Simulation summary

With PET-OMat-S (machine-learned potential), we obtain for monoclinic Sn₂Fe₃Mn₃ in Pm, #6 a volume per atom of 14.4 A^3/atom.

Calculations on monoclinic CdAg₂GeTe₂S₂ in C2, #5 with DFT (PBEsol) yield a volume per atom of 26.5 A^3/atom.

Calculations on monoclinic Mo₆TaTi₂ in C2/m, #12 with DFT (r2SCAN) yield a volume per atom of 15.9 A^3/atom.

With r2SCAN+rVV10, we obtain for MgSc3Ni2 in P4/mmm a volume per atom of 18.1 A^3/atom.

Calculations on ZrNbTe4 in C2/m with rVV10 yield a volume per atom of 29.4 A^3/atom.

With DFT (r2SCAN), we obtain for monoclinic AgMgF₄ in P2₁/c, #14 a volume per atom of 12.1 A^3/atom.

With PET-OMat-S (machine-learned potential), we obtain for monoclinic SnSc₂ZnN₄ in Pm, #6 a volume per atom of 14.3 A^3/atom.

Calculations on monoclinic GaAlPSb in Pm, #6 with PET-OMAD-S (machine-learned potential) yield a volume per atom of 24.1 A^3/atom.

Calculations on tetragonal Al₄NiCu₃ in P4/mmm, #123 with MACE-MPA-0 (machine-learned potential) yield a volume per atom of 12.8 A^3/atom.

With PBEsol+D3(BJ), we obtain for tetragonal ZnHgO₂ in I4̄2d, #122 a volume per atom of 14.0 A^3/atom.

Calculations on hexagonal SnNiPd in P6̄2m, #189 with DFT (r2SCAN) yield a volume per atom of 15.6 A^3/atom.

Calculations on tetragonal TaTi in P4/nmm, #129 with vdW-DF3-opt1 yield a volume per atom of 17.1 A^3/atom.

Calculations on Sc2Mn2SiGe in Pmn21 with DFT (r2SCAN) (remark: not the ground state) yield a volume per atom of 17.2 A^3/atom.

With DFT (r2SCAN), we obtain for SrCa5Ni3Si9 in Amm2 a volume per atom of 20.1 A^3/atom.

With hybrid DFT (HSE06), we obtain for monoclinic Cd₂Mg₂S₃Se in Cm, #8 a volume per atom of 24.9 A^3/atom.

With DFT (r2SCAN), we obtain for La3PtTe2 in I4/mmm a volume per atom of 32.7 A^3/atom.

With DFT (r2SCAN), we obtain for cubic ReRb₂Cl₆ in Fm3̄m, #225 (remark: not the ground state) a volume per atom of 28.2 A^3/atom.

Calculations on Y4AgZn in P4/mmm with DFT (r2SCAN) yield a volume per atom of 27.0 A^3/atom.

Calculations on orthorhombic Co₃B in Pnma, #62 with PET-OMat-S (machine-learned potential) yield a volume per atom of 9.4 A^3/atom. As measured, Co3B (Pnma) has a volume of 9.54 Å³/atom (diffraction).

With DFT (r2SCAN), we obtain for Cs2AgPbBr3Cl3 in Fmm2 a volume per atom of 33.3 A^3/atom.

With DFT (PBEsol), we obtain for monoclinic Sn₅Ga₂Ti₄Ge in Cm, #8 a volume per atom of 18.6 A^3/atom.

With DFT (r2SCAN), we obtain for monoclinic LaInSe₃ in P2₁/m, #11 a volume per atom of 29.9 A^3/atom.

Calculations on monoclinic MoVAs₄ in Cm, #8 with DFT (PBEsol) yield a volume per atom of 16.1 A^3/atom.

Calculations on monoclinic TiAg₂Cu₂Te₄ in C2, #5 with DFT (r2SCAN) yield a volume per atom of 26.4 A^3/atom.